M-type LuTaO4 (space group C2/c), Cd substituting for Lu, 1 in 4
functional: r2SCAN+rVV10
calculated max. energy gap near E_F: 4.359 eV
calculated energy gap between occupied and unoccupied states: 0.000 eV

InAl5PAs5 (space group P3m1)
functional: HSE06
calculated max. energy gap near E_F: 1.746 eV
calculated energy gap between occupied and unoccupied states: 1.746 eV

Ba3Sb2O (space group Pbam), Bi substituting for Sb (site 1 of 2), 1 in 16
functional: HISS
calculated max. energy gap near E_F: 1.156 eV
calculated energy gap between occupied and unoccupied states: 1.156 eV

MgCd2SeTe2 (space group P3m1), neutral Te vacancy (site 1 of 4), 36-atom cell
functional: r2SCAN50
calculated max. energy gap near E_F: 3.273 eV
calculated energy gap between occupied and unoccupied states: 3.273 eV

wurtz-stannite AgCd2GaS4, Co at the Ga position, 1 in 4
functional: PBE0
calculated max. energy gap near E_F: 2.115 eV
calculated energy gap between occupied and unoccupied states: 2.115 eV
total magnetization of the cell: 4 μ_B
maximum local spin moment: 2.810 μ_B
experiment: undoped AgCd2GaS4 (Pmn21): band gap 2.15 eV (300 K)

GeBi4S7 (space group Cm)
functional: rVV10
calculated max. energy gap near E_F: 0.766 eV
calculated energy gap between occupied and unoccupied states: 0.766 eV

BiAt (space group C2/m)
functional: r2SCAN+D3(BJ)
calculated max. energy gap near E_F: 0.562 eV
calculated energy gap between occupied and unoccupied states: 0.562 eV

scandium indium aluminum nitride Sc3InAl2N6 (space group Pm), Ga at the Al position (site 2 of 2), 1 in 8
functional: GW (G0W0@r2SCAN)
calculated max. energy gap near E_F: 2.516 eV
calculated energy gap between occupied and unoccupied states: 2.516 eV

Sr4FeSbO8 (space group Cmmm)
functional: HSE06
remark: not the ground state
calculated max. energy gap near E_F: 3.220 eV
calculated energy gap between occupied and unoccupied states: 3.220 eV
maximum local spin moment: 4.159 μ_B

Ca5P3H (space group P63/mcm), neutral P vacancy, 36-atom cell
functional: HSE06
calculated max. energy gap near E_F: 1.242 eV
calculated energy gap between occupied and unoccupied states: 0.000 eV

scandium silver selenide ScAgSe2 (space group P-421m), neutral Sc vacancy, 32-atom cell
functional: AM05
calculated max. energy gap near E_F: 0.744 eV
calculated energy gap between occupied and unoccupied states: 0.000 eV

lithium scandium thallium fluoride LiScTl2F6 (space group Fm-3m), neutral Sc vacancy, 40-atom cell
functional: HISS
calculated max. energy gap near E_F: 2.364 eV
calculated energy gap between occupied and unoccupied states: 1.906 eV
total magnetization of the cell: 1 μ_B
maximum local spin moment: 0.283 μ_B